First-principles data

With GGA-PBE, we obtain for MgCoC in P6₂22, hexagonal a volume of 10.3 Å³ per atom.
Calculations on CdZn₂O₃ in P3m1, trigonal with PET-OMAD-S (machine-learned potential) yield a volume of 13.1 Å³ per atom.
With MACE-MPA-0 (machine-learned potential), we obtain for Sr₂RuNbO₆ in P4/mmm, tetragonal a volume of 13.3 Å³ per atom.
With GGA-PBEsol, we obtain for Ge₂Si₃ in C2/m, monoclinic a volume of 21.2 Å³ per atom.
With GGA-PBE, we obtain for AgCu₇O₄ in C2/m, monoclinic (+3% (001) biaxial strain) a volume of 13.9 Å³ per atom.
Calculations on Ta₂Mo₂Ge₃Si₅ in Amm2, orthorhombic with MACE-MPA-0 (machine-learned potential) yield a volume of 14.6 Å³ per atom.
Calculations on Cd₃ZnSe₄ in Pm, monoclinic (under 8 GPa pressure) with DFT-LDA yield a volume of 23.5 Å³ per atom.
With MACE-MPA-0 (machine-learned potential), we obtain for LuDyFe₄ in F4̄3m, cubic (+1.2% (001) biaxial strain) a volume of 16.0 Å³ per atom.
Calculations on t-hafnium(IV) oxide with GGA-PBEsol yield a volume of 10.9 Å³ per atom. Experiment gives HfO2 (P21/c) a volume of 11.53 Å³/atom (diffraction).
With rev-vdW-DF2, we obtain for Mo₂SeS₃ in P3m1, trigonal (+0.8% (0001) biaxial strain) a volume of 18.7 Å³ per atom.
With PET-OMAD-S (machine-learned potential), we obtain for WMo₃ in R3̄m, rhombohedral a volume of 15.4 Å³ per atom.
Calculations on half-Heusler LuNiBi with r²SCAN yield a volume of 21.5 Å³ per atom.
With GGA-PBEsol, we obtain for Zr2TiMoSi8 in P2 a volume of 14.8 Å³ per atom.
Calculations on SiGe₃ in P3m1, trigonal (+1% (0001) biaxial strain) with GFN1-xTB (tight binding) yield a volume of 24.1 Å³ per atom.
With r²SCAN, we obtain for rubidium nickel trichloride in P6₃/mmc, hexagonal a volume of 24.7 Å³ per atom. As measured, it has a volume of 24.74 Å³/atom (diffraction).
With GGA-PBEsol, we obtain for L10 FeNi in P4/mmm a volume of 10.8 Å³ per atom. Experiment gives it a volume of 11.49 Å³/atom (diffraction).
Calculations on InS in C2/m with PBE+D3(BJ) yield a volume of 22.9 Å³ per atom. Measurements on InS (Pnnm) find a volume of 23.29 Å³/atom (diffraction).
With DFT-LDA, we obtain for CuGeO₂ in P4/nmm, tetragonal a volume of 12.5 Å³ per atom.
With PET-MAD-S 1.6 (machine-learned potential), we obtain for GeSb₂Se₄ in I4̄m2, tetragonal (under 0.5 GPa pressure) a volume of 26.0 Å³ per atom.
With PET-OMat-S (machine-learned potential), we obtain for Nb₃Cr₃C₄ in P4mm, tetragonal (under 2.5 GPa pressure) a volume of 11.5 Å³ per atom.
Calculations on LaBiAl₂O₆ in P4₂/mcm, tetragonal (-3% (001) biaxial strain) with r2SCAN+D3(BJ) yield a volume of 10.3 Å³ per atom.
Calculations on WMoS4 in Pm (+2.25% biaxial strain in the (001) plane) with GFN1-xTB (tight binding) yield a volume of 17.8 Å³ per atom.
With optB88-vdW, we obtain for WMoS₆ in P4/mmm, tetragonal a volume of 25.7 Å³ per atom.
With PBE+D3(BJ), we obtain for Cd₆S₅Se in P4̄m2, tetragonal a volume of 25.9 Å³ per atom.